Simulation summary

- Ge4TeSe3 [R3m], at 8 gigapascals: DFT-PBE lowest optical phonon at the zone centre (negative if imaginary) 35.47 cm⁻¹
- Hf2Se3S, sheet, +1.6% uniaxial strain along a shortest lattice vector, other dimensions held: DFT-PBEsol hole mass (harmonic mean over directions) 0.189 m_e, energy relative to the unstrained cell 1.898 meV/atom, uniaxial stress, positive in tension 1.170 N/m
- Fe3Co3Si2 [R3m], -3% biaxial strain in the (0001) plane: DFT (LDA) largest spin moment on one atom 2.808 μB
- NbSSe [R3m], in the unit cell of MoSSe: optB88-vdW bulk modulus 60 GPa
- CSn2N4 [Pm]: DFT-r2SCAN theoretical band gap 0.34 eV
- ScCu3Se3 [R-3], +3% biaxial strain in the (0001) plane, other dimensions held: r²SCAN+rVV10 theoretical smallest direct gap 1.232 eV
- MnFePdNi9 [Amm2]: DFT (LDA) net moment 0.87 μB per atom
- Mo2S3Se, sheet, +2% biaxial strain in its plane: vdW-DF-cx (remark: doubtful) ionization potential 6.03 eV
- luzonite Ga3AlAs4 [P-43m], at 2 GPa: DFT-HSE06 theoretical smallest direct gap 1.891 eV [measured: Ga0.75Al0.25As (alloy, F-43m): band gap = 1.81 eV (film, 300 K, direct, reflectivity)]
- fcc nickel: DFT (LDA) elastic constant C12 215.1 GPa, elastic constant C44 159.9 GPa, largest spin moment on one atom 0.569 μB, Poisson's ratio (Hill average) 0.309, longitudinal speed of sound in a polycrystal 6.504 km/s, transverse speed of sound in a polycrystal 3.417 km/s [measured: C12 = 147.3 GPa (cubic, single crystal, 298 K), C44 = 125 GPa (single crystal, 300 K), ordered moment = 0.62 μB (for Ni, neutron scattering), Poisson's ratio = 0.31 (293 K), longitudinal speed of sound = 5700 m/s, or 5.7 km/s (293 K), transverse speed of sound = 3.15 km/s]
- Hf-Zr compound HfZr [P-6m2], (0001) in-plane biaxial strain of -1.5%: PET-OMAD-S (machine-learned potential) (remark: without LO-TO splitting) top optical phonon 138 cm⁻¹
- NaCl-type baria: WC shear modulus (Hill average) 40.19 GPa, Young's modulus (Hill average) 102.9 GPa, elastic constant C11 142.3 GPa, elastic constant C12 45.89 GPa, elastic constant C44 35.58 GPa [measured: shear modulus = 35.4 GPa, C11 = 122 GPa (cubic, single crystal, 298 K), C12 = 50 GPa, C44 = 34 GPa (single crystal, single-crystal ultrasonics)]
- tin lead silicide Sn6PbSi3 [Cm], uniaxial strain ε = -4.5% along [100]: PBEsol+D3(BJ) density of states within about 0.2 eV of the Fermi level 0.061 states/eV per atom
- cadmium zinc telluride CdZnTe2 [P3m1]: DFT-PBE mean electron mass 0.08 electron masses
- PbFCl-type BaFI: PET-OMat-S+D3(BJ) (machine-learned potential) volume 28.9 Å³ per atom [measured: volume = 28.74 Å³/atom (diffraction)]
- Ti3Co3GeSi2 [P-62m], at 3 gigapascals: DFT-PBEsol volume 12.6 Å³ per atom